Calculated properties

* trigonal B2C2InNa (P-3m1, trigonal): PET-OMat-S (machine-learned potential) volume 11.1 Å³/atom
* rocksalt CdS: GGA-PBE volume 20.8 Å³/atom [experimental value: CdS (F-43m): volume = 24.81 Å³/atom (diffraction)]
* Ru (Fm-3m): EAM (force field) volume 14.3 Å³/atom [experimental value: Ru (P63/mmc): volume = 13.55 Å³/atom (diffraction)]
* MgCu4O5 (R3m): MACE-MPA-0 (machine-learned potential) volume 11.8 Å³/atom
* rhombohedral Mg2O6SiSn (R3, rhombohedral), under biaxial strain of +1.5% in the (10-10) plane: rigid-ion Morse (force field) volume 10.5 Å³/atom
* rhombohedral CoOPtSe (R3m, rhombohedral), under biaxial strain of +1.6% in the (0001) plane: PET-OMat-S (machine-learned potential) volume 15.5 Å³/atom
* SnSi2CGe2 (P3m1): GGA-PBE volume 20.1 Å³/atom
* B5P3As2 (R3m), +2% biaxial strain in the (0001) plane: DFT-LDA volume 12.5 Å³/atom
* cubic ordered In0.25Ga0.75Sb (P-43m, cubic), under biaxial strain of -2.25% in the (111) plane: RPBE volume 32.1 Å³/atom
* rhombohedral C5Si9 (R3m, rhombohedral): GGA-PBEsol volume 12.2 Å³/atom
* tetragonal FeNi2 (I4/mmm, tetragonal): EAM (force field) volume 11.1 Å³/atom
* CdHg7S6Te2 (P3m1): PET-OMat-S (machine-learned potential) volume 29.2 Å³/atom
* In7PAs6 (R3), -1.5% biaxial strain in the (11-20) plane: GGA-PBEsol volume 27.3 Å³/atom
* orthorhombic MnO4S (Cmcm, orthorhombic), under biaxial strain of +1.5% in the (100) plane: PET-OMat-S+D3(BJ) (machine-learned potential) volume 12.4 Å³/atom [experimental value: unstrained MnO4S (Cmcm): volume = 12.09 Å³/atom (diffraction)]
* tetragonal Cr4CuO8Zn (I-4m2, tetragonal): GGA-PBEsol volume 10.0 Å³/atom
* Cs6OBr4 (R-3c): MACE-MPA-0 (machine-learned potential) volume 45.4 Å³/atom